DFT results

When Tl3VSe4 (I-43m) is calculated with DFT (PBEsol), the calculated VBM–CBM gap is 1.51 eV.
We ran DFT (PBE) on O9 Ru1 Sr3 Zr2 (No. 164) and found that its calculated VBM–CBM gap is 0.00 eV.
When the (11-20) surface of Bi3Se2S (P-3m1) (9.0 Å film) is calculated with DFT (PBEsol), the calculated VBM–CBM gap is 0.00 eV.
Experiment gives bulk MoB (β, Cmcm) a band gap of 0 eV (metallic, no gap). When CrB-type molybdenum monoboride(001) (film 7.7 angstroms in thickness) is calculated with r2SCAN meta-GGA, the calculated VBM–CBM gap is 0.00 eV.
Measurements on PtSe2 (1T monolayer, P-3m1) find a band gap of 1.79 eV (monolayer, film, scanning tunneling spectroscopy). When an ultrathin sheet of sudovikovite (platinum diselenide) (2L) is calculated with rev-vdW-DF2, the calculated VBM–CBM gap is 0.30 eV.
When antifluorite potassium selenide(111) (film 8.6 angstroms in thickness) is calculated with HSE06@PBE, the calculated VBM–CBM gap is 2.90 eV.
Experimentally, bulk GaP (F-43m) has a band gap of 2.26 eV (approximate). When gallium phosphide(110) (film 7.8 angstroms in thickness) is calculated with r2SCAN meta-GGA, the calculated VBM–CBM gap is 1.56 eV.
When Ge1 Pd4 Si3 (No. 6) is calculated with DFT-LDA, the calculated VBM–CBM gap is 0.00 eV.
When an ultrathin sheet of Na1 Sb1 Se1 Te1 (No. 31) (1-layer-thick film) is calculated with HSE06 hybrid DFT (remark: doubtful: the k-mesh, or the interpolation on it, may be too coarse), the calculated VBM–CBM gap is 0.47 eV.
When Br2 Cs1 I2 K3 (No. 139) is calculated with vdW-DF, the calculated VBM–CBM gap is 3.90 eV.
In experiments on ZnO (wurtzite, P63mc), the band gap is 3.37 eV. We ran HSE06 hybrid DFT on rock-salt zinc oxide and found that its calculated VBM–CBM gap is 2.74 eV.
We ran DFT (PBE) on a (001) thin film of Al12 Ta1 (about 8 Å thick, with silver in place of the outermost aluminum) and found that its calculated VBM–CBM gap is 0.00 eV.